Simulation summary

crystal; symmetry; system; lab value; functional; remark; result
rock-salt HfC; Fm-3m; +2% biaxial strain in the (001) plane; -; PBEsol; -; lowest Γ-point phonon frequency excluding acoustic modes (imaginary reported as negative) 391.6 cm-1
LaAu; Cmcm; +0.5% biaxial strain in the (001) plane; -; PBEsol; -; average volume per atom 26.7 Å³ per atom
SnAlS2F; P4/mmm; -; -; PBEsol; -; B0 95 GPa
HfPt3Se8; -; sheet, +2.4% biaxial strain in its plane; -; PET-OMat-S (machine-learned potential); -; "ΔE vs. the undeformed cell 9.720 meV per atom; average in-plane stress (tensile positive) 1.582 N/m"
wurtzite InP; P63mc; -; InP (P63mc): band gap 1.42 eV (nanostructure, 300 K, photoluminescence); PBE0@PBE; -; computed Eg 2.04 eV
trigonal Au2CoFe3; P3m1; -; -; PET-OMat-S (machine-learned potential); -; formation energy from the elements 0.20 eV/atom
trigonal ordered WSe0.25Te1.75; P3m1; -; -; HSE06@PBE; -; computed minimum direct band gap 1.067 eV
trigonal RuZrHfN3; P-3m1; -; -; PBE; -; density of states N(E) averaged over approximately EF ± 0.4 eV 0.222 states/eV per atom
monoclinic SnAg2Au3; C2/m; +2.4% biaxial strain in the (001) plane; -; MACE-MPA-0 (machine-learned potential); -; "ΔE vs. the undeformed cell 7.632 meV per atom; direction-averaged in-plane stress σip (positive for tension) 2.524 GPa"
SnSSe; -; sheet; -; PBE; -; computed minimum direct band gap 1.361 eV
CdI2-type SnSe2; -; -2% uniaxial strain along [1-100]; unstrained SnSe2 (CdI2 type, P-3m1): smallest direct gap 1.97 eV (single crystal, 77 K, allowed direct transitions, optical absorption edge); LDA; doubtful: the gap is so narrow that the bands may be crossed or inverted; computed minimum direct band gap 0.798 eV
orthorhombic TaCrSe4; Cmmm; -; -; SevenNet-l3i5 (machine-learned potential); -; formation energy from the elements -0.50 eV/atom
Sc2CdSe4; -; isolated sheet, on the lattice of MgSc2Se4; -; HSE06; -; computed minimum direct band gap 2.124 eV
cubic BeAu; P213; -; volume 12.71 Å³/atom (diffraction); PBEsol+SOC; -; average volume per atom 12.6 Å³ per atom
hexagonal RuNbB; P-62m; -; -; RPBE; -; density of states N(E) averaged over approximately EF ± 0.2 eV 0.647 states/eV per atom
zinc-blende GaAs; -; -1.5% biaxial strain in the (001) plane; unstrained GaAs (F-43m): volume 22.59 Å³/atom (diffraction); MACE-MPA-0 (machine-learned potential); -; average volume per atom 23.3 Å³ per atom